crystal & space group & case & functional & result & experimental value \\
\hline
cadmium metaarsenate (CdAs2O6) & P-31m, #162 & at 1.5 GPa & GGA-PBEsol & average volume per atom 11.2 Å³ per atom & CdAs2O6 (P-31m) at ambient pressure: volume 10.91 Å³/atom (293 K, diffraction) \\
O3-NaScO2 & R-3m & at 8 GPa & GGA-PBEsol & unit-cell parameter a 3.091 angstrom; cell parameter along the c axis 15.69 angstrom; theoretical density 3.836 g/cc; average nearest-neighbor distance ⟨dNN⟩ 2.156 angstrom; shortest bond length from Na to its first coordination sphere 2.343 angstrom; longest Na bond length in the first coordination shell 2.343 angstrom & NaScO2 (R-3m) at ambient pressure: a = 3.166, c = 16.27 Å (diffraction) \\